First-principles data

Formula; Symmetry; Case; Functional; Remark; Result; expt.
RuIr5; C2/m; -3.6% uniaxial strain along [001]; DFT-LDA; -; atomic volume 13.6 Å3/atom; -
H4PF; P63mc, no. 186; -; DFT (PBEsol); -; "GH 0.65 GPa; polycrystalline Young's modulus (Hill) 1.81 GPa; stiffness matrix element C11 2.70 GPa; stiffness matrix element C12 2.04 GPa; stiffness matrix element C13 2.33 GPa"; -
antiperovskite tetracobalt nitride; -; lattice parameters set to Mn4N values; DFT (PBEsol); -; "stiffness matrix element C44 84.93 GPa; maximum local spin moment 1.907 μ_B; polycrystalline Poisson's ratio ν (Hill average) 0.304; polycrystalline longitudinal sound velocity 6.749 km s⁻¹; aggregate shear-wave velocity VS 3.583 km s⁻¹; Debye temperature (elastic) 552.6 K"; Co4N (Pm-3m): ordered moment = 1.48 μB (film, for Co, 300 K, XMCD)
ZnIn2Te4; I-4; +0.8% biaxial strain in the (001) plane; PBE+D3; -; atomic volume 34.0 Å3/atom; -
ordered Zr0.25Ti0.75O2; C222, no. 21; +3% axial strain in the [001] direction; r2SCAN meta-GGA; doubtful; harmonic average of the effective mass of holes over crystal directions 2.326 m₀; -
SrKCO3F; P-6m2, no. 187; -; WC; -; calculated smallest valence-to-conduction band gap at the same k-point 4.213 eV; optical gap = 6.36 eV (single crystal, UV transmission cut-off wavelength)
ordered Sn0.25Si0.25Ge0.5; P3m1, no. 156; -; PET-MAD-S 1.6 (machine-learned potential); -; atomic volume 25.1 Å3/atom; -
Li2SbNbS6; R3, no. 146; -; SevenNet-l3i5 (machine-learned potential); without LO-TO splitting; highest phonon wavenumber at q = 0 (without LO–TO splitting) 368 1/cm; -